Calculated properties

| Formula | Space group | Functional | Remark | Bulk modulus [GPa] | experiment |
|---|---|---|---|---|---|
| Al₆N₂PAs₃ | P3m1 | DFT (PBEsol) | - | 91 | - |
| ScKGeBr₃Cl₃ | P1 | PET-MAD-S 1.6 (machine-learned potential) | - | 15 | - |
| ordered In₀.₂Al₀.₈P | I4̄ | DFT-LDA | - | 85 | - |
| ZnSrCs₂Br₆ | Fm3̄m | DFT (PBEsol) | - | 25 | - |
| Ag₂MgBa | R3̄m | MACE-MPA-0 (machine-learned potential) | - | 25 | - |
| SnPdAg | Imm2 | DFT (PBEsol) | - | 122 | - |
| GaBrI₂ | C2/m | DFT-LDA | - | 10 | - |
| SnPtYLi | F4̄3m | PET-OMAD-S (machine-learned potential) | - | 98 | - |
| Sr₂Ba₂AsSbI₂ | P2/m | DFT (PBEsol) | - | 25 | - |
| Ga₂SbSe | R3̄m | r2SCAN meta-GGA | - | 64 | - |
| Al₂GaPAs₂ | I4̄m2 | DFT (PBEsol) | - | 76 | - |
| Pb2Zn2Se3Te | Pm | DFT (PBEsol) | - | 44 | - |
| 3C-gallium phosphide | - | r2SCAN meta-GGA | - | 89 | bulk modulus = 88 GPa (293 K) |
| Cu₄NiIr | P4/mmm | DFT (PBEsol) | - | 206 | - |
| copper gallium oxide | C2/m | PET-OMAD-S (machine-learned potential) | - | 162 | CuGaO2 (delafossite, R-3m): bulk modulus = 202 GPa (powder) |
| ordered Ba₁.₅Sr₁.₅Zn | Immm | DFT (PBEsol) | - | 15 | - |
| Cu₂LiSi | Fm3̄m | DFT (PBEsol) | - | 118 | - |
| ordered ZnSn₀.₅Si₀.₅As₂ | I4̄2m | MACE-MPA-0 (machine-learned potential) | - | 66 | - |
| AlInO₃ | R3m | PET-OMat-S (machine-learned potential) | - | 182 | - |
| IrCo₂ | P6̄m2 | DFT (PBEsol) | not the ground state | 262 | - |
| Zn₃IrSc₄ | P4/mmm | PET-OMat-S (machine-learned potential) | - | 88 | - |
| AlKS₂ | I4̄m2 | MACE-MPA-0 (machine-learned potential) | - | 40 | - |
| BeBaAsH | P3m1 | DFT (PBEsol) | - | 59 | - |
| Ag₂MgSiS₄ | Pmn2₁ | DFT (PBEsol) | - | 63 | - |
| SnInNi₂ | Cmcm | DFT (PBEsol) | - | 129 | - |
| AlAuSe₂ | P4₂/m | DFT (PBEsol) | - | 14 | - |
| AlGa₂Tl₂As₅ | I4̄m2 | DFT (PBEsol) | - | 59 | - |
| ZrIBr2 | Ama2 | rVV10 | - | 18 | - |
| Al₂PtSrSi | I4mm | PET-OMAD-S (machine-learned potential) | - | 85 | - |
| CaB₂GeO₆ | R3̄ | DFT (PBEsol) | - | 137 | - |
| CsPdCl3 | C2/m | DFT (PBEsol) | - | 9 | - |
| W2IrCo | I4/mmm | MACE-MPA-0 (machine-learned potential) | - | 319 | - |